compound	symmetry	case	functional	remark	result	observed
Bi₂O₅	Cmmm	-	MACE-MPA-0 (machine-learned potential)	-	lowest Γ-point phonon frequency excluding acoustic modes (imaginary reported as negative) -76.68 cm-1	-
chalcopyrite GaAgSe₂	I4̄2d	-	PET-OMAD-S (machine-learned potential)	-	lowest Γ-point phonon frequency excluding acoustic modes (imaginary reported as negative) 22.07 cm-1	-
MgGeNP	P3m1	-	GGA-PBEsol	-	V/N 16.7 Å³/atom	-
B11 AgTi	P4/nmm	ε_biax = +1.6% in the (110) plane, all other strains zero	MACE-MPA-0 (machine-learned potential)	-	strain energy per atom 6.163 meV/atom; avg. in-plane stress (+ = tension) 3.327 GPa	-
SiO2	P6222	at 4 GPa	Vashishta (force field)	-	V/N 12.4 Å³/atom	SiO2 (P6222) at ambient pressure: volume 13.23 Å³/atom (diffraction)
In3GaSe3S	-	sheet	GGA-PBE	-	EA 4.29 eV	-
HgMg₃STe₃	Pmm2	uniaxial strain ε = +0.5% along [100]	GGA-PBEsol	-	V/N 30.9 Å³/atom	-
NiPtCo₂Fe₂	P4mm	biaxially strained by +2.4% in the (001) plane	EAM (force field)	-	V/N 11.6 Å³/atom	-
VS₂	-	sheet, biaxially strained in plane by +2%	r²SCAN	without LO-TO splitting	highest Γ-point phonon frequency 428 cm-1	-
chalcopyrite AgInSe2	I-42d	+2% biaxial strain in the (001) plane	r²SCAN	-	strain energy per atom 2.556 meV/atom; avg. in-plane stress (+ = tension) 0.719 GPa	-
TiMoAl4	Amm2	-	GGA-PBE	-	V/N 15.5 Å³/atom	-
wurtzite AlAs	P63mc	-1.2% uniaxial strain along [11-20]	r²SCAN+D4	-	strain energy per atom 1.250 meV/atom; tension-positive uniaxial stress -1.484 GPa	-
Ta₃Pb₃C₄Ge₂	P3m1	-	rev-vdW-DF2	-	crystallographic density Dx 9.524 g/cm^3; average nearest-neighbor distance 2.224 angstrom; cell length a 3.440 angstrom; c 23.10 angstrom; mean distance between the Pb site and its first-shell neighbors 2.409 angstrom	-
CHfSiO₆	P1	ε_biax = +3% in the (100) plane, all other strains zero	HSE06@PBE	-	calculated energy band gap 6.59 eV	-
GeSSe	P3m1	-	PBE+D3(BJ)	-	C44 11.03 GPa	-
Ag2InSb	P4/mmm	-	PET-OMat-S (machine-learned potential)	-	ΔHf 0.07 eV/atom	-